Ti₄Al₂CP in P-3m1; MACE-MPA-0 (machine-learned potential); B0: 134 GPa
ZnCo2S4 in Fd-3m; WC; calculated Eg^dir: 0.676 eV
3R-AgInO₂; DFT (PBEsol) (remark: without LO-TO splitting); top zone-centre optical mode: 600 1/cm; vs observed: highest zone-centre phonon = 614 cm⁻¹ (3-layer polytype, powder, Raman)
HfTi₂V₃N₆ in C2/m, uniaxially strained by +1% along [001]; PET-OMAD-S (machine-learned potential); average volume per atom: 9.3 A^3/atom
Co4HfZrV4 in Cmmm; DFT (PBEsol); ΔHf: 0.06 eV atom⁻¹
LuTaO₄ in P-4m2; DFT (PBE) (remark: doubtful); conduction-band effective mass: 0.69 mₑ
PbGeSiN4 in I212121; DFT (PBEsol); theoretical density: 6.995 g/cm3; mean nearest-neighbour (NN) spacing: 1.819 angstrom; a: 6.902 angstrom; b: 7.073 angstrom; c-axis length: 7.078 angstrom; average distance from the Pb site to its 4 nearest neighbors: 2.137 angstrom
ThGeSe in I4/mmm; DFT (PBEsol) (remark: doubtful); DOS near EF (about ±0.2 eV): 0.209 states/eV per atom